CaCo2Ge2 (I4/mmm): calculated and measured properties

Lattice constant a: experiment: 4 Å | calculated: r2SCAN 3.935 Å; PBE 3.966 Å; PBEsol 3.915 Å
Lattice constant c: experiment: 10.33 Å | calculated: PBE 10.35 Å; PBEsol 10.21 Å; r2SCAN 10.28 Å